According to SevenNet-l3i5 (machine-learned potential), La6As3BiSb2 [No. 12] has a shear modulus (Hill average) of 27.35 GPa, a Young's modulus (Hill average) of 70.28 GPa, a highest zone-centre vibration of the computed cell of 139.6 cm⁻¹, an energy of mixing from La2AsBi and La2AsSb in the P4/mmm structure of -0.711 meV/atom, a Poisson's ratio (Hill average) of 0.285 and a longitudinal speed of sound in a polycrystal of 3.774 km/s.
According to DFT-LDA, the neutral Ti vacancy (VTi) (site 2 of 2) in AlTi2N [No. 160] (28-atom cell, μ_i = μ_i(pure element)) (remark: doubtful: it includes the strain energy of another functional's geometry) has a formation energy of 3.90 eV.
At the GAM level, the neutral Mg vacancy (VMg) in ordered Mg0.25Cd0.5Zn0.25Te [No. 25] (periodic cell with 32 atoms) (remark: doubtful: the moment doesn't fit the electron count, so bands are partly filled on this k-mesh) shows a net spin moment of the cell of 0.878 μB and a largest spin moment on one atom of 0.083 μB.
According to PET-OMat-S (machine-learned potential), Al4CuTi5(101) [No. 123] (film thickness 11.1 Å) has a surface energy of 1.91 J/m2.
According to r2SCAN meta-GGA, ordered Sn1.5Ge2.5C(100) [No. 44] (film thickness 7.7 Å) has a density of states within about 0.2 eV of the Fermi level of 0.198 states/eV per atom.
At the r2SCAN meta-GGA level, ordered Zr0.2Ti0.8Fe(110) [No. 123] (film thickness 4.2 Å) (remark: doubtful) shows a density of states within about 0.2 eV of the Fermi level of 0.869 states/eV per atom, a spin polarisation near the Fermi level of -31.32 % and a largest spin moment on one atom of 2.412 μB.
At the PET-OMAD-S+D3(BJ) (machine-learned potential) level, S substituting for As in B4PAsSb2 [Pmm2] (1 in 8) shows a substitution energy of 0.36 eV.
At the vdW-DF-cx level, Se substituting for S (site 2 of 2) in ScIn3S6 [R3] (1 in 18) shows a calculated widest gap near the Fermi level of 1.259 eV and a calculated gap between filled and empty levels of 1.259 eV.
According to r2SCAN meta-GGA, B2 RuAl [Pm-3m] has a density of states within about 0.4 eV of the Fermi level of 0.734 states/eV per atom.
At the r2SCAN+SOC level, Sn4Ir(010) [No. 68] (film thickness 11.5 Å) shows a density of states within about 0.2 eV of the Fermi level of 0.464 states/eV per atom.
At the DFT-LDA level, GST124(10-11) [No. 166] (film thickness 7.3 Å) (remark: doubtful: it includes the strain energy of another functional's geometry) shows a surface energy of 0.42 J/m2.
Experiment gives CaWO4 (I41/a) a volume of 13.04 Å³/atom (298 K, diffraction). At the DFT (PBEsol) level, scheelite calcium tungstate shows a volume of 12.8 Å³/atom.
According to r2SCAN meta-GGA, a Hf-on-vanadium substitution (Hf_{V}) in Pt6VTa [No. 123] (1 out of 4) (remark: doubtful) has a substitution energy of -2.17 eV.
According to PBEsol+D3(BJ), K2SnI6 [P21/c] has an electron effective mass of 0.61 m_e.
At the HSE06 hybrid DFT level, Ag3AuLa3(100) [No. 44] (film thickness 7.4 Å) shows a work function of 2.96 eV.
At the HISS level, the neutral Pt vacancy (VPt) (6-fold site) in Sn2Pt7Ba3 [No. 12] (periodic cell with 36 atoms) shows a density of states within about 0.4 eV of the Fermi level of 0.323 states/eV per atom.
At the r2SCAN meta-GGA level, ordered AgSn1.5Si0.5As3 [No. 1] shows a transverse speed of sound in a polycrystal of 2.092 km/s and an elastic Debye temperature of 234.6 K.
According to r2SCAN meta-GGA, an In-on-Ga substitution (InGa) (site 1 of 2) in Al4Ga3As7 [No. 119] (1 out of 6) has a substitution energy of 0.27 eV.
According to r2SCAN+rVV10, a Lu-on-Sb substitution in tetradymite-type Sb2SeTe2 [R-3m, no. 166] (1/14 substitution) (remark: doubtful: it includes the strain energy of another functional's geometry) has a substitution energy of -3.90 eV.
At the HSE06+D3(BJ) level, a neutral Cl antisite on the S site (ClS) in ZrSHCl [No. 160] (28-atom cell, μ_i = μ_i(pure element)) (remark: doubtful: it includes the strain energy of another functional's geometry) shows a formation energy of 1.20 eV.
According to r2SCAN+rVV10, In substituting for Mg in MgZrCo4 [F-43m] (1 in 4) (remark: doubtful: it includes the strain energy of another functional's geometry) has a substitution energy of -0.28 eV.
At the HSE06 hybrid DFT level, Pt2CoGe4(010) [No. 12] (film thickness 8.3 Å) shows a calculated band gap of 0.00 eV.
At the PET-OMAD-S (machine-learned potential) level, a neutral Mg self-interstitial (Mg_{i}) in Pt7MgCa2P3 [No. 119] (26-atom cell, μ_i = μ_i(pure element)) shows a formation energy of -0.04 eV.
At the HSE06 hybrid DFT level, LiScC2O6 [R-3] shows a calculated widest gap near the Fermi level of 6.013 eV and a calculated gap between filled and empty levels of 6.013 eV.
According to HISS, Pb substituting for Mg in SrMg2Rh2 [I4/mmm] (1 in 10) has a density of states within about 0.4 eV of the Fermi level of 0.278 states/eV per atom.
At the PBEsol+DMFT level, a Cu-on-Te substitution (CuTe) in alpha-tellurium dioxide (1 out of 16) shows a largest lasting moment of a d shell in the paramagnet of 0.022 μB and a largest instantaneous moment of a d shell of 0.393 μB.
According to DFT (PBEsol), AlGa5Si6P6 [Cm] has a formation energy of -0.27 eV/atom.
At the vdW-DF2 level, LaPd4In2 [I4/mmm] shows a density of states within about 0.4 eV of the Fermi level of 0.448 states/eV per atom.
At the DFT (PBEsol) level, TlCs2As(010) [No. 11] (film thickness 9.9 Å) shows an ionization potential of 2.45 eV.
According to r2SCAN+D3(BJ), Ru substituting for Tc in TcCl3 [R-3m] (1 in 6) has a lattice constant a of 10.17 Å, a lattice constant c of 20.24 Å, a mean distance from the doped site to its 7 nearest neighbours of 2.403 Å and a change in volume per atom of -1.150 %.
At the DFT (PBEsol) level, Sn2Pd4Ca3 [No. 12] shows a lowest optical phonon at the zone centre (negative if imaginary) of 59.71 cm⁻¹.
According to TM, Sb substituting for S in Hf3SSe3Te2 [P3m1] (1 in 4) has a density of states within about 0.4 eV of the Fermi level of 0.229 states/eV per atom.